C8H4Br6 (C2/c): calculated and measured properties

Volume. Calculations give 17.01 Å³/atom with r2SCAN+rVV10. Measurements give 17.36 Å³/atom (103 K, diffraction).